Calculated properties

According to r2SCAN+SOC, Ni3AgAu2In6 (R-3) has a V/N of 19.6 Å³ per atom.
According to r²SCAN, LiNbO3-type O3SnZn has a V/N of 11.2 Å³ per atom.
At the PET-OMat-S (machine-learned potential) level, AlCo2Ti2 (Immm, no. 71) shows a frequency of the lowest Γ-point optical mode (negative values denote imaginary frequencies) of 147.4 cm^-1.
At the N12 level, kotulskite (PdTe) (P63/mmc, no. 194) (+0.5% biaxial strain in the (0001) plane) shows a V/N of 21.0 Å³ per atom. Experimentally, unstrained PdTe (P63/mmc) has a volume of 21.17 Å³/atom (diffraction).
At the AM05 level, C2LaNY2 (P-3m1, no. 164) (-2% biaxial strain in the (0001) plane) shows a V/N of 16.2 Å³ per atom.
At the WC level, Lu2NbO8Ta (P2, no. 3) shows a hole eff. mass (directional harmonic avg.) of 1.756 m₀.
According to r²SCAN, Mg7ZnO8 (Cmmm) has an enthalpy of formation of -2.86 eV/atom.
At the PBEsol level, Ca2Ga3 (Immm, no. 71) shows a frequency of the lowest Γ-point optical mode (negative values denote imaginary frequencies) of 32.66 cm^-1.
At the r²SCAN level, Mg2OS (Pmmn, no. 59) (at 6 GPa) shows a frequency of the lowest Γ-point optical mode (negative values denote imaginary frequencies) of 132.8 cm^-1, a directionally averaged lattice thermal conductivity κL at 300 K of 13.43 W/m·K and a mean phonon thermal conductivity κph at 300 K, excluding phonon-isotope scattering of 14.05 W/m·K.
At the PET-MAD-S 1.6 (machine-learned potential) level, stannite-type Cu2GeSe4Zn shows an enthalpy of formation of -0.44 eV/atom.
According to vdW-DF3-opt1, AuBa2O6Sc (Fm-3m, no. 225) has a Poisson's ratio (Voigt–Reuss–Hill average) of 0.256, an aggregate compressional wave velocity VP of 6.008 km/s, a transverse wave speed cT in a polycrystalline solid of 3.441 km/s and a θD^el of 475.9 K.
At the PBE0 level, ordered In0.5Ga0.5S (R3m, no. 160) shows a computed Eg of 2.60 eV.
At the r²SCAN level, BiPb2Sr (P4/mmm, no. 123) shows a mean carrier speed at the Fermi energy of 6.353 10⁵ m/s.
At the PET-OMat-S (machine-learned potential) level, Ta2CrFe (Fm-3m) (+3% biaxial strain in the (001) plane) (remark: without LO-TO splitting) shows a highest phonon wavenumber at q = 0 (without LO–TO splitting) of 280 cm^-1.
According to optB86b-vdW+U, GdIrSi3 (I4mm, no. 107) has a DOS within ~0.2 eV of EF of 0.293 states/eV per atom, a spin polarisation in the vicinity of the Fermi level of 3.76 % and a largest atomic spin magnetic moment of 6.884 μ_B.
At the PBEsol level, ordered WSi0.75Ge1.25 (Imm2, no. 44) (at 10 GPa) shows a V/N of 13.7 Å³ per atom.